Calculated properties

compound; symmetry; theory; remark; result; expt.
AlSb; -; PBE0; without LO-TO splitting; highest phonon wavenumber at q = 0 (without LO–TO splitting) 321 cm^-1; highest zone-centre phonon = 319 cm⁻¹ (infrared reststrahlen reflectivity)
CdI2-type MnI₂; -; MS2; -; site-resolved spin magnetic moment of Mn 4.50 μ_B; ordered moment = 4.6 μB (CdI2 type, for Mn, helimagnetic phase)
GdFe₃(BO₃)₄; #155; BEEF-vdW; -; "lattice constant a 9.669 angstrom; length of lattice vector c 7.731 angstrom"; a = 9.52, c = 7.544 Å (297 K, diffraction)
Ba3V2O8; R-3m; PBE; -; calculated Eg 3.70 eV; band gap = 3.57 eV (powder, UV-vis diffuse reflectance)
Fe2MnGa; Fm-3m; MS2; -; lattice constant a 5.675 angstrom; -
PbAlO(BO3); Pnma; rev-vdW-DF2; -; "stiffness matrix element C33 152 GPa; stiffness matrix element C44 88.6 GPa; stiffness matrix element C66 55.4 GPa"; -
fluorite ZrO₂; -; PBEsol; -; "highest Γ phonon frequency (with NAC) 649 cm^-1; Γ-point LO phonon wavenumber 649 cm^-1"; zone-centre LO phonon = 680 cm⁻¹ (fluorite)
MnGeP₂ chalcopyrite; -; HSE06+D3; D3 may have made this false; volume 20.2 Å³/atom; -
fct FePt; -; MS2; -; volume 13.5 Å³/atom; volume = 13.70 Å³/atom (diffraction)
Pd2TiIn; Fm-3m; RPBE; -; lattice constant a 6.512 angstrom; a = 6.365 Å
B2 TiCo; Pm-3m; revPBE+D3; -; volume 12.6 Å³/atom; -
MgTe₂O₅; #60; PBE+D3; of the electrons alone, at long wavelengths; "n 2.15; birefringence 0.176"; -
Tl; #194; vdW-DF-cx; -; "G (polycrystalline average) 7.12 GPa; isotropic modulus of elasticity E 20.0 GPa; aggregate Poisson's ratio 0.408; stiffness matrix element C11 42.5 GPa; stiffness matrix element C12 34.5 GPa; stiffness matrix element C13 28.1 GPa"; shear modulus = 2.8 GPa (hexagonal), Young's modulus = 8.27 GPa, Poisson's ratio = 0.45 (α-Tl, hcp), C11 = 40.8 GPa (single crystal, 300 K), C12 = 35.4 GPa (single crystal, 300 K, ultrasonic pulse-echo), C13 = 29 GPa (single crystal, 300 K)
stannite Cu₂CoSnS₄; -; revPBE+D3; "D3 may have made this false; in its own antiferromagnetic order"; magnetic moment per atom 0.00 μ_B/atom; -
Ga2SnGeS6; Fdd2; r²SCAN; -; "lattice constant a 7.227 angstrom; lattice constant b 45.671 angstrom; length of lattice vector c 11.848 angstrom"; a = 7.229, b = 45.366, c = 11.607 Å (298 K, diffraction, on the paper's own axes)
Cd₁₂Ge₁₇B₈O₅₈; #81; HSEsol; -; "lattice constant a 14.842 angstrom; length of lattice vector c 4.675 angstrom"; a = 14.928, c = 4.697 Å (293 K, diffraction)
V5Si3; I4/mcm; MS2; -; magnetic moment per atom 0.00 μ_B/atom; -
Ba4Au3Ge20; Pm-3n; PBEsol; -; "longitudinal velocity of sound 3.82 km/s; vT 1.94 km/s; ΘD 227 K"; Debye temperature = 249 K (type-I clathrate, calorimetric, heat capacity)
fluorapatite (Ca₅(PO₄)₃F); -; r²SCAN; -; calculated direct band gap 6.46 eV; -
spinel ZnSc₂S₄; -; r²SCAN; -; volume 20.6 Å³/atom; -
Ba₂TiO₄; #14; r2SCAN+D3; -; "lattice constant a 6.114 angstrom; lattice constant b 7.654 angstrom; length of lattice vector c 11.822 angstrom; β 117.47 deg"; -
Cs₂TlAgBr₆; #225; r2SCAN-L; -; lattice constant a 11.170 angstrom; a = 11.08 Å
Sr(NO₃)₂; #205; vdW-DF3-opt2; -; calculated Eg 3.77 eV; -
chalcopyrite AgGaS₂; -; AM05; -; bulk modulus K 68 GPa; bulk modulus = 60 GPa (give or take 8, by high-pressure x-ray diffraction)
GdPdBi; F-43m; BLYP; -; volume 27.5 Å³/atom; -
C15 CsBi₂; -; BEEF-vdW; -; volume 41.1 Å³/atom; -
half-Heusler LuPtBi; -; AM05; -; lattice constant a 6.582 angstrom; a = 6.578 Å (single crystal, X-ray diffraction)
diaspore (AlO(OH)); #62; r2SCAN+D3; -; formation energy from the elements -2.54 eV/atom; formation enthalpy = -992.3 kJ/mol (diaspore, 298 K)
NaSc(SeO₃)₂; #62; revPBE+D3; -; calculated direct band gap 3.91 eV; optical gap = 5.5 eV (298 K, UV-vis diffuse reflectance)
CsCl-type TlBr; #221; LAK; -; "longitudinal velocity of sound 2.29 km/s; vT 1.14 km/s; ΘD 117 K"; longitudinal speed of sound = 2.13 km/s (298 K), transverse speed of sound = 1.096 km/s (CsCl type, single crystal, 298 K, Hill average of single-crystal constants, ultrasonic pulse), Debye temperature = 114.5 K (CsCl type, single crystal, 300 K, from elastic constants, Hill average of single-crystal constants, ultrasonic pulse)
rutile MgF2; P42/mnm; BEEF-vdW; without LO-TO splitting; highest phonon wavenumber at q = 0 (without LO–TO splitting) 487 cm^-1; highest zone-centre phonon = 515 cm⁻¹ (polarized Raman scattering at room temperature)
Li(H₂SeO₃)(HSeO₃); #7; revPBE+D3; -; volume 10.8 Å³/atom; volume = 10.77 Å³/atom (diffraction)